First-principles data

| compound | space group | case | theory | result | expt. |
|---|---|---|---|---|---|
| CuAg₅As₂S₈ | C2 | at 1.5 GPa | HSE06 | unit-cell parameter a 8.043 Å; lattice parameter b 10.65 Å; c 8.054 Å; mass density 4.857 g/cm^3; average nearest-neighbor distance ⟨d_NN⟩ 2.296 Å; minimum first-shell distance around As 2.163 Å | - |
| Hg₃Bi₂S₂Cl₈ | C2/m | - | r2SCAN+D3(BJ) | unit-cell parameter a 13.03 Å; lattice parameter b 7.427 Å; c 9.291 Å; mass density 5.681 g/cm^3; average nearest-neighbor distance ⟨d_NN⟩ 2.588 Å; conventional unit cell angle β 117.2 ° | a = 12.938, b = 7.383, c = 9.261 Å (on the paper's own axes); Hg3Bi2S2Cl8 (monoclinic): density 5.744 g/cm³ (calculated from X-ray cell) |
| TaSi₃C₄ | Amm2 | - | r2SCAN | unit-cell parameter a 3.147 Å; lattice parameter b 6.412 Å; c 9.025 Å; mass density 5.713 g/cm^3; average nearest-neighbor distance ⟨d_NN⟩ 1.920 Å; minimum first-shell distance around Si 1.891 Å | - |
| hexagonal Ni₃In | - | no spin | PBEsol | unit-cell parameter a 5.266 Å; c 4.164 Å; mass density 9.661 g/cm^3; average nearest-neighbor distance ⟨d_NN⟩ 2.513 Å | Ni3In (Ni3Sn type, P63/mmc): a = 5.32 Å |
| SrNi₂Sb₂ | I4/mmm | - | PBEsol | unit-cell parameter a 4.399 Å; c 10.71 Å; mass density 7.191 g/cm^3; average nearest-neighbor distance ⟨d_NN⟩ 2.687 Å | - |
| CsCuF₄ | P4/mmm | - | r2SCAN | unit-cell parameter a 3.897 Å; c 6.203 Å; mass density 4.803 g/cm^3; average nearest-neighbor distance ⟨d_NN⟩ 2.058 Å | - |
| Li₄SiGeS₆ | Cm | - | HSE06 | unit-cell parameter a 6.736 Å; lattice parameter b 11.45 Å; c 6.734 Å; mass density 2.260 g/cm^3; average nearest-neighbor distance ⟨d_NN⟩ 2.214 Å; conventional unit cell angle β 114.8 ° | - |
| ZrPd₂Cu | I4/mmm | -4.5% biaxial strain in the (110) plane | r2SCAN | unit-cell parameter a 3.991 Å; c 7.482 Å; mass density 10.29 g/cm^3; average nearest-neighbor distance ⟨d_NN⟩ 2.689 Å; minimum first-shell distance around Zr 2.689 Å; longest Zr bond length in the first coordination shell 2.949 Å | - |
| LaZn2 | Imma | +0.75% biaxial strain in the (010) plane | PBEsol | unit-cell parameter a 4.639 Å; lattice parameter b 7.473 Å; c 7.338 Å; mass density 7.041 g/cm^3; average nearest-neighbor distance ⟨d_NN⟩ 2.762 Å; minimum first-shell distance around Zn 2.588 Å | LaZn2 (Imma): a = 4.689, b = 7.638, c = 7.593 Å (diffraction, on the paper's own axes) |
| C₆F₄I₂ | P2₁/c | - | r2SCAN+D3(BJ) | unit-cell parameter a 7.945 Å; lattice parameter b 5.978 Å; c 9.049 Å; mass density 3.157 g/cm^3; average nearest-neighbor distance ⟨d_NN⟩ 1.466 Å; conventional unit cell angle β 100.4 ° | a = 6.219, b = 11.617, c = 5.788 Å (180 K, X-ray diffraction, on the paper's own axes) |
| zinc diarsenide | Pna2₁ | - | HSE06 | unit-cell parameter a 9.742 Å; lattice parameter b 5.408 Å; c 5.367 Å; mass density 5.056 g/cm^3; average nearest-neighbor distance ⟨d_NN⟩ 2.420 Å | ZnAs2 (P21/c): density 5.08 g/cm³ |
| C₈H₈BrNO₂ | P2₁ | - | r2SCAN+D3(BJ) | unit-cell parameter a 3.853 Å; lattice parameter b 9.103 Å; c 11.83 Å; mass density 1.859 g/cm^3; average nearest-neighbor distance ⟨d_NN⟩ 1.185 Å; conventional unit cell angle β 97.63 ° | a = 3.985, b = 9.108, c = 12.141 Å (single crystal, 296 K, single-crystal X-ray diffraction, on the paper's own axes) |
| MgLa₂CoC | P4/mmm | at 8 GPa | r2SCAN | unit-cell parameter a 5.285 Å; c 3.586 Å; mass density 6.185 g/cm^3; average nearest-neighbor distance ⟨d_NN⟩ 2.413 Å; minimum first-shell distance around Mg 3.193 Å; longest Mg bond length in the first coordination shell 4.145 Å | - |
| C₁₆H₂₈N₂O₂Zn | C2 | - | HSE06+D3 | unit-cell parameter a 21.29 Å; lattice parameter b 5.634 Å; c 17.44 Å; mass density 1.365 g/cm^3; average nearest-neighbor distance ⟨d_NN⟩ 1.141 Å; conventional unit cell angle β 126.5 ° | a = 21.57, b = 5.671, c = 17.928 Å (single crystal, 110 K, single-crystal X-ray diffraction, on the paper's own axes) |
| ScNiLiAl | F4̄3m | - | r2SCAN | unit-cell parameter a 6.151 Å; mass density 3.926 g/cm^3; average nearest-neighbor distance ⟨d_NN⟩ 2.663 Å | - |
| WMo2TiSe8 | P3m1 | - | r2SCAN+D3(BJ) | unit-cell parameter a 3.340 Å; c 25.87 Å; mass density 7.011 g/cm^3; average nearest-neighbor distance ⟨d_NN⟩ 2.532 Å; minimum first-shell distance around Mo 2.532 Å; longest Mo bond length in the first coordination shell 2.533 Å | - |
| PbHgSe₂ | Amm2 | at 4 GPa | r2SCAN+rVV10 | unit-cell parameter a 4.331 Å; lattice parameter b 3.902 Å; c 11.49 Å; mass density 9.679 g/cm^3; average nearest-neighbor distance ⟨d_NN⟩ 2.805 Å; minimum first-shell distance around Se 2.690 Å | - |
| Ga₄TaNb₃O₁₆ | C2 | - | HSE06 | unit-cell parameter a 9.204 Å; lattice parameter b 11.15 Å; c 6.727 Å; mass density 6.503 g/cm^3; average nearest-neighbor distance ⟨d_NN⟩ 1.916 Å; conventional unit cell angle β 132.6 ° | - |
| magnesium germanium phosphide | I4̄2d | at 3 GPa | HSE06 | unit-cell parameter a 5.696 Å; c 10.42 Å; mass density 3.122 g/cm^3; average nearest-neighbor distance ⟨d_NN⟩ 2.352 Å; minimum first-shell distance around P 2.303 Å; longest P bond length in the first coordination shell 2.502 Å | MgGeP2 (sphalerite, F-43m) at ambient pressure: density 2.92 g/cm³ (298 K, X-ray) |
| Ga4S4SeTe | C2/m | at 6 GPa | PBEsol | unit-cell parameter a 9.866 Å; lattice parameter b 4.191 Å; c 9.874 Å; mass density 5.752 g/cm^3; average nearest-neighbor distance ⟨d_NN⟩ 2.507 Å; minimum first-shell distance around Se 2.718 Å | - |
| NbVO₄ | Pmc2₁ | - | PBEsol | unit-cell parameter a 3.001 Å; lattice parameter b 4.920 Å; c 9.608 Å; mass density 4.866 g/cm^3; average nearest-neighbor distance ⟨d_NN⟩ 1.923 Å | - |
| Mo4Ru6CoNi | Cm | +0.75% uniaxial strain along [001] | r2SCAN | unit-cell parameter a 26.09 Å; lattice parameter b 2.712 Å; c 4.746 Å; mass density 11.14 g/cm^3; average nearest-neighbor distance ⟨d_NN⟩ 2.617 Å; minimum first-shell distance around Ru 2.538 Å | - |
| VWZn | P3m1 | - | r2SCAN | unit-cell parameter a 4.404 Å; c 2.568 Å; mass density 11.56 g/cm^3; average nearest-neighbor distance ⟨d_NN⟩ 2.568 Å; minimum first-shell distance around Zn 2.568 Å; longest Zn bond length in the first coordination shell 3.088 Å | - |
| Cd₅Zn₂Se₂Te₅ | R3m | - | r2SCAN | unit-cell parameter a 4.457 Å; c 76.92 Å; mass density 5.606 g/cm^3; average nearest-neighbor distance ⟨d_NN⟩ 2.702 Å; minimum first-shell distance around Se 2.646 Å; longest Se bond length in the first coordination shell 2.698 Å | - |